Crystal & Space group & Functional & Calculated band gap [eV] & measured \\
\hline
NaSbS2 & C2, #5 & hybrid DFT (HSE06) & 1.9 & NaSbS2 (monoclinic, C2/c): band gap = 1.73 eV (powder, 300 K, UV-Vis diffuse reflectance) \\